Calculated properties

At the PBEsol level, NbPd (P4/nmm, No. 129) shows a calculated E_gap of 0.00 eV. At the r²SCAN level, Cd2ZnS2Te (P3m1, No. 156) (uniaxial strain ε = -0.75% along [1-100]) shows a ⟨ε⊥⟩ of 0.244 %. According to GLLB-SC, chalcopyrite silver aluminum selenide (uniaxial strain ε = +0.5% along [001]) has a calculated smallest direct gap of 2.578 eV. As measured, unstrained AgAlSe2 (chalcopyrite, I-42d) has a band gap of 2.55 eV. According to TPSS, K2Sn2O5 (C2/m, No. 12) has a volume of 18.6 Å3/atom. According to HLE17, CsZnAlP2 (C2/m, No. 12) has a calculated E_gap of 1.98 eV. At the r²SCAN level, W4BC (P2/c, No. 13) shows a length of lattice vector a of 4.722 Å, a b of 6.123 Å, a c-axis lattice parameter of 5.295 Å, a ρ of 16.45 g/cm^3, an average nearest-neighbour interatomic distance of 2.123 Å and an angle β between the conventional lattice vectors a and c of 90.03 deg. According to HSE06, LaInTeSe (Pm) (on the lattice of LaAlTeSe) (remark: doubtful: a control may not isolate what it is meant to, or may not be quite as described) has a calculated E_gap of 0.50 eV. At the HSE06 level, CdZn3Se4 (I-42m, No. 121) shows a calculated smallest direct gap of 2.064 eV. In experiments on CdZn3Se4 (alloy, F-43m), the band gap is 2.46 eV (film, 15 K, photoluminescence). At the rVV10 level, 2H-TaSe2 (P63/mmc) (-2.4% uniaxial strain along [1-100]) shows a volume of 22.8 Å3/atom. Measurements on unstrained TaSe2 (P63/mmc) find a volume of 21.58 Å³/atom (diffraction). At the PBE0@PBE level, In4AlPAs4 (Cm, No. 8) shows a calculated E_gap of 1.45 eV. According to r²SCAN, Cu2HgSnSSe3 (Cm, No. 8) has a heat of formation of -0.35 eV atom⁻¹. According to rVV10, krypton (Kr) (P63/mmc, No. 194) (uniaxial strain ε = +2% along [1-100]) (remark: without LO-TO splitting) has a highest Γ-point phonon frequency of 66 cm-1. At the HSE06 level, K2NaTa3O9 (P-3m1) (-0.8% biaxial strain in the (0001) plane) shows a volume of 12.4 Å3/atom. According to evGW0@r2SCAN, Be4Zn2Se5Te (P3m1, No. 156) (under biaxial strain of +0.5% in the (0001) plane) has a calculated smallest direct gap of 3.449 eV. At the PET-OMat-S (machine-learned potential) level, Na3NbSe2Te2 (Fmm2, No. 42) (remark: without LO-TO splitting) shows a highest Γ-point phonon frequency of 306 cm-1. According to HSE06+D3, CH3SiNO (Pnma) has a maximum first-shell bond length around nitrogen of 1.191 Å. According to r2SCAN+rVV10, nickel chloride (NiCl2) (P21/c, No. 14) (in the PdCl2 lattice) has a Hill-averaged shear modulus GH of 12.90 GPa, a modulus of elasticity (Hill average) of 30.42 GPa and a ν_VRH of 0.179. At the PBEsol level, CdZn2SeTe2 (P3m1, No. 156) (uniaxial strain ε = +1.5% along [11-20]) shows an energy difference ΔE with respect to the unstrained lattice of 0.973 meV atom⁻¹ and a uniaxial stress (tension positive) of 0.787 GPa. At the rSCAN level, Sn2BeCd3Se6 (P3m1, No. 156) (remark: doubtful: it includes the strain energy of another functional's geometry) shows a heat of formation of -0.49 eV atom⁻¹. According to PET-OMAD-S (machine-learned potential), Ba4N2HCl (R-3m) has a bulk modulus K of 34 GPa. At the HSE06 level, SrMnSb2 (P4/nmm, No. 129) (remark: doubtful: it includes the strain energy of another functional's geometry) shows a heat of formation of -0.75 eV atom⁻¹. At the r2SCAN-L level, KTlZn2P2 (P-3m1, No. 164) shows a conduction-band effective mass of 0.39 m_0. At the PBEsol level, V2GaS4 (I41/amd, No. 141) (uniaxial strain ε = +1% along [110]) shows a volume of 17.5 Å3/atom. According to PET-OMat-S (machine-learned potential), Ti4PbC2Se (P-6m2, No. 187) has a wavenumber of the lowest-lying optical phonon at the Brillouin zone centre (negative if imaginary) of 60.26 cm-1.